{"compound": "BeO (beryllium oxide)", "space_group": "P4_2/mnm", "system": "uniaxially strained by +2% along [110]", "method": "PBEsol", "volume [Å³/atom]": 7.2, "experiment": "unstrained BeO (P42/mnm): volume 6.97 Å³/atom (diffraction)"}
{"compound": "VRuCu2 intermetallic", "space_group": "P4/mmm", "method": "SOGGA", "volume [Å³/atom]": 12.1}
{"compound": "CaPtPb2O6 (calcium platinum lead oxide)", "space_group": "Cmmm", "system": "P = 5 GPa", "method": "r2SCAN+SOC", "volume [Å³/atom]": 13.6}
{"compound": "WMoPt4 intermetallic", "space_group": "P4/mmm", "system": "uniaxially strained by +1.6% along [001]", "method": "SevenNet-l3i5 (machine-learned potential)", "volume [Å³/atom]": 15.8}
{"compound": "MgRuPtAl intermetallic", "space_group": "F-43m", "method": "PBEsol", "volume [Å³/atom]": 14.0}
{"compound": "K2Li2SnTe4", "space_group": "Fmm2", "system": "+2.4% biaxial strain in the (001) plane", "method": "PBEsol", "volume [Å³/atom]": 31.9}
{"compound": "C2Si3Ge5", "space_group": "R3m", "method": "r2SCAN", "volume [Å³/atom]": 17.6}
{"compound": "wurtzite InP", "system": "uniaxially strained by +1.5% along [1-100]", "method": "PBEsol", "volume [Å³/atom]": 25.5, "experiment": "unstrained InP (F-43m): volume 25.41 Å³/atom (diffraction)"}
{"compound": "LaCuO2 (lanthanum copper oxide)", "space_group": "C2/m", "method": "MACE-MPA-0+D3(BJ) (machine-learned potential)", "volume [Å³/atom]": 18.0, "experiment": "LaCuO2 (R-3m): volume 18.10 Å³/atom (diffraction)"}
{"compound": "CsVOBrCl3", "space_group": "P1", "method": "PBEsol", "volume [Å³/atom]": 28.1}
{"compound": "Ca2AlSn3Ge4 (calcium aluminum tin germanide)", "space_group": "Cm", "method": "PBEsol", "volume [Å³/atom]": 24.4}
{"compound": "Ti8Fe2ZnCd intermetallic", "space_group": "I4/mmm", "method": "r2SCAN", "volume [Å³/atom]": 15.6}
{"compound": "Ag3AlGa2O6 (silver aluminum gallium oxide)", "space_group": "C2/m", "system": "uniaxially strained by +1% along [001]", "method": "MS1", "volume [Å³/atom]": 11.8}
{"compound": "Ca4BaTe5 (calcium barium telluride)", "space_group": "I4/mmm", "method": "r2SCAN+rVV10", "volume [Å³/atom]": 34.5}
{"compound": "zincblende ZnSe", "space_group": "F-43m", "system": "uniaxially strained by -1.5% along [111]", "method": "PET-MAD-S 1.6 (machine-learned potential)", "volume [Å³/atom]": 22.5, "experiment": "unstrained ZnSe (F-43m): volume 22.55 Å³/atom (diffraction)"}
{"compound": "Sr6Te3S2Se", "space_group": "C2", "method": "SCAN+rVV10", "volume [Å³/atom]": 32.7}
{"compound": "Sn2GeSi", "space_group": "Pmm2", "system": "under biaxial strain of -0.75% in the (001) plane", "method": "LDA", "volume [Å³/atom]": 26.2}
{"compound": "Al3BSb4", "space_group": "Amm2", "method": "r2SCAN", "volume [Å³/atom]": 26.6}
{"compound": "AlZn3", "space_group": "R-3m", "system": "-1.5% biaxial strain in the (0001) plane", "method": "HSE06", "remark": "doubtful: it relaxed to a cell whose proportions differ from the given one's by over 8%", "volume [Å³/atom]": 15.8}
{"compound": "VWNbRu intermetallic", "space_group": "F-43m", "method": "OFR2", "volume [Å³/atom]": 14.9}
{"compound": "BaMgO2 (barium magnesium oxide)", "space_group": "P4/nmm", "method": "HSE06", "volume [Å³/atom]": 15.0}
{"compound": "Hg3SSe2", "space_group": "Cmc2_1", "method": "SOGGA11", "volume [Å³/atom]": 31.3}
{"compound": "GeCu2O4", "space_group": "C2/c", "system": "uniaxially strained by +2.4% along [100]", "method": "PBEsol", "volume [Å³/atom]": 10.9}
{"compound": "MgCu2SiS2Se2", "space_group": "Fmm2", "method": "SevenNet-0 (machine-learned potential)", "volume [Å³/atom]": 20.6}
{"compound": "Ba4ZnCd intermetallic", "space_group": "Cmmm", "method": "vdW-DF3-opt1", "volume [Å³/atom]": 41.8}
{"compound": "Hg4SSe3", "space_group": "Cm", "method": "Stillinger-Weber (force field)", "volume [Å³/atom]": 27.3}
{"compound": "GaAl2BP4", "space_group": "P3m1", "method": "HSE06", "volume [Å³/atom]": 18.2}
{"compound": "Nb10MnRe intermetallic", "space_group": "I4/mmm", "method": "PBEsol", "volume [Å³/atom]": 16.6}
{"compound": "GaAl6As7 (gallium aluminum arsenide)", "space_group": "R3m", "method": "LDA", "volume [Å³/atom]": 22.3}
{"compound": "Al4Se3SH4", "space_group": "P1", "method": "HSE06+D3(BJ)", "volume [Å³/atom]": 19.9}
{"compound": "MgYAuAg", "space_group": "F-43m", "method": "r2SCAN", "volume [Å³/atom]": 20.7}
{"compound": "Pd3Zn intermetallic", "space_group": "I4/mmm", "method": "r2SCAN", "volume [Å³/atom]": 14.5}